Task: estimate the r²SCAN result for Al1 Cl1 Se1 [Pmmn].
Answer: theoretical smallest valence-to-conduction band gap at the same k-point 1.917 eV

Task: estimate the HSE06+D3 result for BiTe2Cl4 [P-1].
Answer: theoretical smallest valence-to-conduction band gap at the same k-point 1.829 eV

Task: estimate the DD-RSH-CAM result for β-PbO (at 4 GPa).
Answer: theoretical smallest valence-to-conduction band gap at the same k-point 3.050 eV
In experiments on PbO (P4/nmm) at ambient pressure, the smallest direct gap is 2.84 eV (300 K, optical absorption).

Q: What does HSE give for Mg1 N2 Si1 [Cm] (lattice fixed to that of MgGeN₂)?
A: The theoretical smallest valence-to-conduction band gap at the same k-point is 3.462 eV.
In the lab, Mg1 N2 Si1 (Pna21) shows a smallest direct gap of 6.35 eV (film, optical transmittance).

Q: What does evGW0@PBEsol give for Ge2 N4 Si1 [I4̄2d] (ε_[001] = +1%, uniaxial)?
A: The theoretical smallest valence-to-conduction band gap at the same k-point is 4.633 eV and the optical transition energy (median) is 10.90 eV.

Q: What does HSEsol give for O4 Pt1 Sn1 [Cmmm]?
A: The theoretical smallest valence-to-conduction band gap at the same k-point is 1.565 eV and the m_h* (harmonic average over directions) is 1.430 mₑ.

Q: What does HSE06+D3(BJ) give for C2 F2 O4 Xe1 [C2/m] ((100) in-plane biaxial strain of -3%)?
A: The theoretical smallest valence-to-conduction band gap at the same k-point is 5.507 eV and the average in-plane normal stress (+ tensile, − compressive) is -0.310 GPa.

Q: What does HSE06+D3(BJ) give for C₂H₆N₁₀O₂ [P1̄]?
A: The theoretical smallest valence-to-conduction band gap at the same k-point is 4.748 eV.

Task: estimate the revTPSS result for MgCd2Zn2O5 [P1] (-3% biaxial strain in the (001) plane).
Answer: theoretical smallest valence-to-conduction band gap at the same k-point 0.365 eV

Task: estimate the HSE result for Ag1 In1 Se2 [P4₂/m].
Answer: theoretical smallest valence-to-conduction band gap at the same k-point 3.562 eV, isotropic shear modulus μ (Hill approximation) 2.87 GPa, isotropic Young's modulus in the Voigt–Reuss–Hill (VRH) scheme 7.12 GPa, elastic tensor component C11 7.90 GPa, elastic tensor component C12 -1.66 GPa and elastic tensor component C13 1.66 GPa
When Ag1 In1 Se2 (I-42d) is measured, the band gap is 1.2 eV (powder, optical band gap).

Task: estimate the GGA-PBEsol result for IrN2 [P21/c] (+1% uniaxial strain along [010], other dimensions held).
Answer: theoretical smallest valence-to-conduction band gap at the same k-point 0.954 eV

Q: What does r²SCAN give for Mo1 O6 Sr1 Te1 [P312]?
A: The theoretical smallest valence-to-conduction band gap at the same k-point is 1.385 eV.

Task: estimate the GGA-PBEsol result for S2 Zr1 [Pca2₁].
Answer: theoretical smallest valence-to-conduction band gap at the same k-point 1.119 eV

Q: What does sX-LDA give for C2 I4 O2 Pt2 [C2/c]?
A: The theoretical smallest valence-to-conduction band gap at the same k-point is 2.155 eV.

Task: estimate the HSE result for Ca2 Ga1 Se4 [P2₁/c].
Answer: theoretical smallest valence-to-conduction band gap at the same k-point 2.151 eV

Q: What does LDA give for In1 Li1 O2 [P6₃/mmc] (lattice fixed to that of YLiO₂)?
A: The theoretical smallest valence-to-conduction band gap at the same k-point is 1.653 eV.

Task: estimate the r²SCAN result for a sheet of As4 S3 Te3 (ε_biax = +3% in plane).
Answer: theoretical smallest valence-to-conduction band gap at the same k-point 1.112 eV

Q: What does HSE give for Al1 Au3 O6 [C2/m]?
A: The theoretical smallest valence-to-conduction band gap at the same k-point is 2.713 eV.

Task: estimate the HSE result for Bi1 I6 In1 K2 [R3].
Answer: theoretical smallest valence-to-conduction band gap at the same k-point 1.882 eV

Task: estimate the HSE result for LiH₃N₃C₃Se₃Cl [R3m].
Answer: theoretical smallest valence-to-conduction band gap at the same k-point 2.469 eV and m_h* (harmonic average over directions) 1.093 mₑ

Task: estimate the HSE result for CuAu-type CuInS₂ ((001) in-plane biaxial strain of -0.8%).
Answer: theoretical smallest valence-to-conduction band gap at the same k-point 1.273 eV, optical transition energy (median) 6.491 eV, E_strain 0.895 meV atom⁻¹ and average in-plane normal stress (+ tensile, − compressive) -0.692 GPa
As measured, unstrained CuInS2 (chalcopyrite, I-42d) has a band gap of 1.53 eV (single crystal, 300 K, spectroscopic ellipsometry).

Task: estimate the DD-RSH-CAM result for Ba2 F6 Zn1 [I4/mmm].
Answer: theoretical smallest valence-to-conduction band gap at the same k-point 11.40 eV

Task: estimate the r2SCAN0 result for Cd3 Se1 Te3 Zn1 [P3m1].
Answer: theoretical smallest valence-to-conduction band gap at the same k-point 2.214 eV

Task: estimate the N12-SX result for C2 Cl1 N1 O1 [P1̄] (at 1 GPa).
Answer: theoretical smallest valence-to-conduction band gap at the same k-point 4.955 eV